GFN1-xTB (tight binding) predicts that SnSiGe2 (P-4m2) has a volume of 25.2 Å³/atom.
GGA-PBEsol predicts that InGaAsN (I212121) has a volume of 18.4 Å³/atom.
GGA-PBEsol predicts that LiF (No. 225) has a volume of 8.0 Å³/atom. Measurements on it find a volume of 8.17 Å³/atom (diffraction).
MACE-MPA-0+D3(BJ) (machine-learned potential) gives cubic SrSnO3 (Pm-3m) a volume of 13.6 Å³/atom. As measured, SrSnO3 (Pnma) has a volume of 13.13 Å³/atom (diffraction).
PET-OMat-S (machine-learned potential) predicts that ordered Ga0.5Al0.5As (No. 8) has a volume of 23.7 Å³/atom.
GGA-PBE predicts that Zr5TiV2C4N4 (No. 10) has a volume of 11.3 Å³/atom.
GGA-PBE predicts that CoAuIn2 (No. 65) has a volume of 20.6 Å³/atom.
r2SCAN+rVV10 predicts that CdI2-type GeI2 (No. 164) has a volume of 35.6 Å³/atom. In experiments on GeI2 (P-6m2), the volume is 32.94 Å³/atom (diffraction).
PET-MAD-S 1.6 (machine-learned potential) predicts that layered hexagonal AlN has a volume of 9.8 Å³/atom. In experiments on AlN (P63mc), the volume is 10.43 Å³/atom (diffraction).
PBE+D3(BJ) gives Hf2SSe2Te (No. 6) a volume of 25.1 Å³/atom.
PET-OMat-S (machine-learned potential) gives TiMoN2 (No. 164) a volume of 9.9 Å³/atom.
SevenNet-0 (machine-learned potential) predicts that K2NiF4-type Ba2ZrO4 has a volume of 17.5 Å³/atom. In the lab, it shows a volume of 17.16 Å³/atom (diffraction).
GGA-PBEsol predicts that LiSc (No. 129) has a volume of 22.0 Å³/atom.
MACE-MPA-0 (machine-learned potential) predicts that rock-salt InN (Fm-3m) has a volume of 12.9 Å³/atom. Experimentally, InN (P63mc) has a volume of 15.39 Å³/atom (diffraction).
revPBE+D3(BJ) gives CsKAgSbCl6 (No. 216) a volume of 30.7 Å³/atom.
GGA-PBE predicts that ordered Ti0.6Zr0.4N (No. 12) has a volume of 10.8 Å³/atom.